First-principles data

We ran DFT (r2SCAN) on ZnTi6Sb (P-6m2, #187) (nonmagnetic calculation) and found that its mass per unit volume is 5.82 g/cm³, its cohesive energy is 4.27 eV/atom and its electronic density of states at the Fermi level N(EF) is 0.758 per eV per atom. We ran r2SCAN, Reuss's bound at 300 K on Zr2TiC3 (P-3m1) and found that its bulk modulus (Reuss bound) at room temperature calculated with r²SCAN is 229.1 GPa. We ran r2SCAN+rVV10 on Nb2InS4 (Imm2, #44) and found that its volume is 21.8 Å³ per atom. When ScPtCd (Cmcm) is calculated with DFT (r2SCAN), the magnetic moment is 0.00 μB per atom. When the (0001) surface of Nd3BiO6 (R-3) is calculated with DFT (r2SCAN), the E_surf is 0.81 J m⁻². We ran G0W0 from r2SCAN, before the exciton on NaVO2F2 (P21) and found that its computed fundamental gap from G0W0 without electron–hole interaction is 4.50 eV. When Ca2Mg3Al (R-3m) is calculated with r2SCAN+rVV10, the volume is 26.0 Å³ per atom. We ran DFT (r2SCAN) on V3Te2 (I4/mmm) and found that its volume is 21.0 Å³ per atom. We ran r2SCAN+rVV10 on the (111) surface of Ga5As3Te3 (Cm) and found that its E_surf is 0.74 J m⁻². When fcc Fe23B6 is calculated with DFT (r2SCAN), the E_form is -0.12 eV/atom. We ran HSE06, as a correction to r2SCAN+rVV10 on a (100)-oriented surface of MnCa2O4 (Cmce, #64) and found that its HSE06 ionization potential is 5.08 eV and its hybrid-functional (HSE06) electron affinity at the most stable facet is 2.31 eV. We ran DFT (r2SCAN) on neutral v_O in brown phase CuNd2BaO5 (O-rich conditions) and found that its defect formation energy is 4.40 eV. When Mg4Te3Se (Pmn2_1, #31) is calculated with r2SCAN+rVV10, the E_form is -1.13 eV/atom. When ZrTlRbSe3 (P2_1/m, #11) is calculated with hybrid DFT (HSE06), the computed VBM–CBM gap is 1.47 eV. We ran a hybrid's calculation of manganese's light (HSE06 ΔSCF on r2SCAN+U's structure, scaled to measurement) on CaKAsO4 (R-3, #148) and found that its luminescence energy of divalent manganese is 1.972 eV. We ran r2SCAN+rVV10 on Bi4Cd3Ba2 (Cmce, #64) and found that its computed VBM–CBM gap is 0.00 eV. We ran DFT (r2SCAN) on Rh2Ni3 (Immm, #71) and found that its magnetic moment is 0.89 μB per atom. When BiTeO4 (Cc, #9) is calculated with hybrid DFT (HSE06), the computed VBM–CBM gap is 3.81 eV. We ran DFT (r2SCAN) on a (0001)-oriented surface of TiCaTeO6 (P312, #149) and found that its valence band maximum below the vacuum level is 5.69 eV. We ran r2SCAN+U on SnCrAsO6 (P312, #149) and found that its mass per unit volume is 6.17 g/cm³ and its decomposition energy ΔEd (compound minus competing phases) is 29 meV/atom. When a (201)-oriented surface of Hf5Te (C2/m, #12) is calculated with DFT (r2SCAN), the E_surf is 1.44 J m⁻². We ran DFT (r2SCAN) on NdZnSbO (P4/nmm) and found that its volume is 20.8 Å³ per atom. We ran band alignment in G0W0 (on r2SCAN's bands) on a (100)-oriented surface of Na2TeO3 (P2_1/c, #14) (remark: about 0.5 eV more on a face of like energy) and found that its IP (G0W0) is 6.12 eV and its one-shot GW electron affinity at the most stable facet is 0.68 eV. When BiSb2Se2 (C2/m, #12) is calculated with r2SCAN+D4, the volume is 30.0 Å³ per atom. We ran r2SCAN+U on a (210)-oriented surface of Mo2CaO4 (Fd-3m, #227) and found that its E_surf is 1.65 J m⁻². We ran the study of doping limits (r2SCAN, against HSE06's band edges) on Li6HfZr2N6 (P-31m) and found that its E_CBM − E_pin for n-type doping is 0.07 eV. When LiBi9Si6O26 (P3) is calculated with DD-r2SCANH with spin-orbit coupling, the computed VBM–CBM gap is 4.60 eV. When a (221)-oriented surface of L21 InNi2Sc (nonmagnetic calculation) is calculated with DFT (r2SCAN), the work function Φ is 3.64 eV. We ran r2SCAN+rVV10 on a (0001)-oriented surface of Ag3PmTe3 (R-3, #148) and found that its E_surf is 0.55 J m⁻². When SnAg3As7 (P2_1/m, #11) is calculated with DFT (r2SCAN), the computed VBM–CBM gap is 0.20 eV. When Mg4ZnO5 (C2/m) is calculated with DFT (r2SCAN) (remark: no self-trapped carrier was found), the electron self-trapping energy is 0.00 eV. We ran r2SCAN+rVV10 on neutral v_I in AuRbI3 (C2/m, #12) and found that its total magnetic moment change ΔM upon vacancy formation is 1 μB.